According to revPBE0, In5AlSb3As3 [P3m1] has a volume of 31 Å³/atom.
According to GGA-PBEsol, B2 PbSe has a volume of 25 Å³/atom. In the lab, PbSe (Fm-3m) shows a volume of 28.67 Å³/atom (298 K, diffraction).
According to GGA-PBEsol, Ti3Sn [Pm-3m] (biaxial ε∥ = -1.6%, (001) plane) has a volume of 17 Å³/atom.
At the PET-MAD-S 1.6 (machine-learned potential) level, InSbS2 [P2/m] shows a volume of 26 Å³/atom.
According to LDA, CoRh [P4/nmm] has a volume of 12 Å³/atom.
At the r²SCAN level, TaMnAl2 [P4/mmm] (remark: doubtful: it relaxed to a cell whose proportions differ from the given one's by over 8%) shows a volume of 15 Å³/atom.
According to GGA-PBEsol, Ca2BiTaO6 [Fm-3m] has a volume of 15 Å³/atom.
According to CHGNet 0.3.0 (machine-learned potential), NaLiB2C2 [P-6m2] has a volume of 9 Å³/atom.
At the r2SCAN+D3(BJ) level, NbS2H [R3m] shows a volume of 15 Å³/atom.
At the PET-MAD-S 1.6 (machine-learned potential) level, AgPd2Zn [Fm-3m] (initialized in the I4/mmm phase) shows a volume of 15 Å³/atom.
At the SevenNet-0 (machine-learned potential) level, Ti3Co7 [C2/m] (external pressure of 2.5 GPa) shows a volume of 12 Å³/atom.
According to r2SCAN+D3(BJ), PtTiNb2S8 [P3m1] (external pressure of 4.5 GPa) has a volume of 18 Å³/atom.